DFT results

Experimentally, SrZnO2 (Pnma) has a band gap of 3.95 eV (nanostructure, optical absorption edge). hybrid DFT (HSE06) predicts that strontium zinc oxide (space group Cmcm, no. 63) has a theoretical band gap of 3.77 eV. optPBE-vdW gives Mg2SiTe4 (space group I-42m) a lowest optical phonon at the zone centre (negative if imaginary) of 47.19 cm⁻¹. DFT (r2SCAN) gives a 2D sheet of SbScSe3 (+1.6% equibiaxial in-plane strain) a mean electron mass of 0.26 electron masses. DFT (r2SCAN) predicts that Cd2Hg2KSb3 (space group R-3m, no. 166) has a density of 6.641 g/cm³, a mean distance to the nearest neighbour of 2.938 Å, a lattice constant a of 4.796 Å, a lattice constant c of 38.80 Å and a mean distance from the Sb site to its first shell of neighbours of 2.890 Å. r2SCAN+D3(BJ) predicts that 4Hb-tantalum diselenide ((10-10) in-plane biaxial strain of +2.4%) has a density of states within about 0.4 eV of the Fermi level of 0.542 states/eV per atom, an energy relative to the unstrained cell of 7.613 meV/atom and a mean in-plane stress, positive in tension of 2.213 GPa. DFT (PBEsol) gives CoHf2Ir2MoSi3 (space group Amm2, no. 38) a density of states within about 0.2 eV of the Fermi level of 0.648 states/eV per atom, a spin polarisation near the Fermi level of 1.29 % and a largest spin moment on one atom of 0.157 μB. DD-RSH-CAM gives CsLa2O4Rb (space group P-6m2, no. 187) (uniaxial strain ∥ [1-100]: -2%) an onset of strong absorption (10 per μm) of 6.655 eV, a reflectance at 589 nm of 8.691 %, a refractive index at 589 nm of 1.836, an extinction coefficient at 589 nm of 0.000, a refractive index at 193 nm of 2.260 and an extinction coefficient at 193 nm of 0.096. LAK gives GaPdV6 (space group Pm-3, no. 200) a net moment of 0.29 μB per atom.